First-principles data

tetragonal KCuNiF6 in P4/nmm / r2SCAN+U / enthalpy of formation: -2.21 eV atom⁻¹
rhombohedral Li2ThSe3 in R-3 / HSE06 / calculated band-gap energy: 2.85 eV
triclinic VBO3 in P-1 / PBE / enthalpy of formation: -2.26 eV atom⁻¹
tetragonal Li2BeCO4 in I-4 / HSE06 / calculated minimum direct band gap: 9.34 eV
CsW2O6 in Fd-3m / r2SCAN+rVV10 / mean atomic volume: 15.2 Å^3/atom
Sr5Co2Fe2O11 in Immm / r2SCAN+U / maximum magnetic moment on an individual atom: 3.72 Bohr magnetons / μ_0M: 0.00 T / energy of the lowest non-ferromagnetic order relative to the ferromagnetic state: -259.4 meV per magnetic atom
monoclinic Tl2Au2SnS4 in P2/c / r2SCAN+rVV10 / enthalpy of formation: -0.33 eV atom⁻¹
W6OsGa in Pm-3 / r²SCAN / net spin moment: 0.00 μB per atom
triclinic LiMnCl3 in P1 / r²SCAN / density: 2.72 g/cm³ / E_hull (compound itself excluded from the hull): 15 meV/atom / cohesive energy of the solid: 3.53 eV atom⁻¹
ZnBe2CrN4 in Pmn21 / r2SCAN+rVV10 / net spin moment: 0.00 μB per atom
tetragonal Cs2TlTaS4 in I-42m / HSE06 / calculated band-gap energy: 3.54 eV
trigonal NaV2F6 in P312 / r2SCAN+U / enthalpy of formation: -3.09 eV atom⁻¹
ScTaC2 in R-3m / PBE / B_0: 233 GPa
Li3TeF in Pm-3m / r²SCAN / density: 3.76 g/cm³ / E_hull (compound itself excluded from the hull): 76 meV/atom / cohesive energy of the solid: 3.49 eV atom⁻¹
orthorhombic Sr4MnO5 in Pmmm / r²SCAN / enthalpy of formation: -2.77 eV atom⁻¹
orthorhombic Cu2ZnGeSe4 in Pmn2_1 / r²SCAN / mean atomic volume: 21.8 Å^3/atom [measured: Cu2ZnGeSe4 (I-42m): volume = 21.73 Å³/atom (diffraction)]
SrHgSn in P3m1 / r²SCAN / B_0: 39 GPa
KMo2As2 in I4/mmm / r²SCAN / density: 5.69 g/cm³ / cohesive energy of the solid: 3.96 eV atom⁻¹ / DOS(E_F): 0.14 per eV per atom
monoclinic KNaBe2P2 in P2_1/m / r²SCAN / density: 1.83 g/cm³ / E_hull (compound itself excluded from the hull): 63 meV/atom / cohesive energy of the solid: 3.24 eV atom⁻¹
SrCu3O4 in P4/mmm / HSE06 / calculated band-gap energy: 2.00 eV
hexagonal BaHfBr6 in P6_3/m / r2SCAN+rVV10 / mean atomic volume: 35.0 Å^3/atom
triclinic Mn4FeCr3F20 in P-1 / HSE06 / enthalpy of formation: -2.93 eV atom⁻¹
orthorhombic LaMnO3 in Pnma / r²SCAN / enthalpy of formation: -3.01 eV atom⁻¹ [measured: formation enthalpy = -1425 kJ/mol, or -2.954 eV/atom (298.15 K, experimental standard enthalpy)]
orthorhombic RbLi2YF6 in Pmn2_1 / r²SCAN / enthalpy of formation: -3.59 eV atom⁻¹
cubic CuMn7O12 in Im-3 / r²SCAN / density: 5.49 g/cm³ / E_hull (compound itself excluded from the hull): 79 meV/atom / cohesive energy of the solid: 4.90 eV atom⁻¹ / DOS(E_F): 0.25 per eV per atom
orthorhombic Mn2Ni2GeSi in Pmc2_1 / r²SCAN / density: 7.23 g/cm³ / E_hull (compound itself excluded from the hull): 3 meV/atom / cohesive energy of the solid: 4.47 eV atom⁻¹ / DOS(E_F): 0.33 per eV per atom
Na3ScBr6 in Fm-3m / r2SCAN+rVV10 / enthalpy of formation: -1.70 eV atom⁻¹
ilmenite-type TiSnO3 in R-3 / PBEsol / valence-band-edge weight projected onto tin s orbitals: 43 %
P4N4Br8 in I-4 / r²SCAN / electronic dielectric constant: 3.24
tetragonal Th2Ti2Sb2O3 in I4/mmm / HSE06 / calculated band-gap energy: 0.00 eV
Ca2Rh2In in C2/c / r²SCAN / net spin moment: 0.00 μB per atom
orthorhombic KTeF5 in Pbcm / r²SCAN / enthalpy of formation: -2.58 eV atom⁻¹